Calculated properties

HSE06 predicts that TaIrSi [F-43m] (-4.5% uniaxial strain along [111], other dimensions held) has a calculated E_gap of 1.3 eV.

rVV10 predicts that HfZrS₂Se₂ [No. 12] (constrained to the HfVS₂Se₂ lattice) has a softest optical mode frequency at q = 0 (negative if unstable) of 63.30 cm^-1.

PBEsol predicts that Sc₂SbTe [No. 123] has a lattice parameter a of 4.107 Å, a c of 5.798 Å, a density of 5.761 g cm⁻³ and a mean nearest-neighbor separation of 2.899 Å.

r2SCAN predicts that Mg2AgGaTe4 [I-42m] (+4.5% uniaxial strain along [001], other dimensions held) has a softest optical mode frequency at q = 0 (negative if unstable) of 44.28 cm^-1.

LDA predicts that SnTaNbS₄O₂ [No. 8] has a DOS near EF (about ±0.4 eV) of 0.259 states/eV per atom.

PBEsol gives VPt₃ [No. 221] (ε_[111] = -1%, uniaxial) (remark: without LO-TO splitting) a maximum zone-center phonon frequency (no LO-TO splitting) of 193 cm^-1.

r2SCAN predicts that Bi₂OS₂ [No. 72] (strained +1.5% in shear between [100] and [001]) has a softest optical mode frequency at q = 0 (negative if unstable) of -67.68 cm^-1, a direction-averaged optical dielectric constant of 10.67 and an isotropically averaged refractive index n(λ → ∞) of 3.266.

PET-OMAD-S+D3(BJ) (machine-learned potential) predicts that ZnBr₂ [No. 137] has an average volume per atom of 26 A^3/atom. Experiment gives ZnBr2 (I41/acd) a volume of 29.42 Å³/atom (diffraction).

PET-OMAD-S (machine-learned potential) predicts that Mg₂CuGaSe₄ [No. 121] has an average volume per atom of 24 A^3/atom.

r2SCAN predicts that HfNb₂C [No. 65] has a formation energy from the elements of -0.5 eV atom⁻¹.

r2SCAN predicts that ZnAl₂SiN₄ [No. 121] has a calculated minimum direct energy gap of 4.059 eV.

PET-OMat-S (machine-learned potential) predicts that Rb₃InI₄ [No. 65] has a B0 of 11 GPa.

HSE06 predicts that Ag₂CaSnCl₆ [No. 146] has an average volume per atom of 27 A^3/atom.

HSE06 gives Zr₂Pt₂PbSi [No. 160] a calculated E_gap of 1.2 eV.

PET-MAD-S 1.6 (machine-learned potential) predicts that 2H-ScCuO₂ [No. 194] has an average lattice thermal conductivity at 300 K of 24.54 W/(m K), a lattice thermal conductivity κ⊥ (normal to c) at 300 K of 20.72 W/(m K), a lattice thermal conductivity κL along c at 300 K of 32.17 W/(m K) and a directionally averaged lattice thermal conductivity at 300 K without isotope scattering of 25.20 W/(m K).

PET-OMAD-S (machine-learned potential) predicts that MgBePb₂P₄ [No. 82] has a shear modulus (VRH average) of 27.06 GPa, a modulus of elasticity (Hill average) of 70.47 GPa, an elastic tensor component C11 of 78.80 GPa, an elastic tensor component C12 of 48.00 GPa, an elastic tensor component C13 of 47.44 GPa and an elastic tensor component C33 of 92.02 GPa.

LDA gives SnHgSe2 [R3m] a hole conductivity effective mass (directional harmonic mean) of 0.884 m₀, a shear modulus (VRH average) of 13.26 GPa, a modulus of elasticity (Hill average) of 33.06 GPa, an elastic tensor component C11 of 39.49 GPa and an elastic tensor component C12 of 14.20 GPa.

optB86b-vdW gives CaPt6B2 [P6/mmm] a DOS near EF (about ±0.2 eV) of 0.292 states/eV per atom.

BEEF-vdW gives Ta4GeSi7 [Pmm2] a DOS near EF (about ±0.4 eV) of 0.289 states/eV per atom.

PBEsol+D3(BJ) gives GaAlB₂P₄ [No. 38] an average volume per atom of 15 A^3/atom.

rVV10 gives Sn₂TeMoS₈ [No. 156] an average volume per atom of 22 A^3/atom.

r2SCAN gives Be₂Cd₂SeTe₃ [No. 38] a calculated minimum direct energy gap of 1.486 eV.

HSE06 predicts that ZrTi₂Ru [No. 99] has a DOS near EF (about ±0.2 eV) of 0.857 states/eV per atom, a mean Fermi velocity ⟨vF⟩ of 3.535 10⁵ m/s, a shear modulus (VRH average) of 73.32 GPa, a modulus of elasticity (Hill average) of 188.7 GPa, an elastic tensor component C11 of 281.4 GPa and an elastic tensor component C12 of 87.09 GPa.

AM05 gives Mo3Ru [P4/mmm] (on the lattice of Ta3Ru) a DOS near EF (about ±0.2 eV) of 1.282 states/eV per atom and a mean Fermi velocity ⟨vF⟩ of 3.099 10⁵ m/s.

PBEsol predicts that SrIn2S4 [I422] has an average volume per atom of 25 A^3/atom. In experiments on SrIn2S4 (Fddd), the volume is 25.66 Å³/atom (diffraction).

PBEsol predicts that Mg₂Zn₄Se₅Te [No. 156] has an elastic tensor component C13 of 34.80 GPa, an elastic tensor component C33 of 99.93 GPa, an elastic tensor component C44 of 15.55 GPa, an isotropic Poisson ratio (VRH) of 0.335, a polycrystalline longitudinal sound velocity of 4.181 km/s and a speed of sound (shear waves, polycrystal) of 2.083 km/s.

SCAN predicts that ZrAuGa2 [P4/mmm] has a formation energy from the elements of -0.7 eV atom⁻¹.

rMS-RPBEl predicts that WC-type ZrS (biaxially strained by +2% in the (101̄0) plane, cell otherwise fixed) has a calculated E_gap of 0.0 eV. As measured, unstrained ZrS (NaCl type, Fm-3m) has a band gap of 0 eV (a metal, no gap).

PBEsol+SOC gives AlB2-type MnB₂ a DOS near EF (about ±0.4 eV) of 0.268 states/eV per atom, a largest atomic spin magnetic moment of 2.378 μ_B and a largest orbital moment magnitude on any atom of 0.003 μ_B. In experiments on it, the ordered moment is 2.6 μB (powder, for Mn, neutron diffraction).

PET-OMat-S+D3(BJ) (machine-learned potential) gives InAlP₂ [No. 156] (2 GPa) an average volume per atom of 22 A^3/atom.

MACE-MPA-0 (machine-learned potential) predicts that V₂W [No. 139] has an average volume per atom of 14 A^3/atom.

BEEF-vdW predicts that AuInO2 [R-3m] (remark: without LO-TO splitting) has a maximum zone-center phonon frequency (no LO-TO splitting) of 578 cm^-1.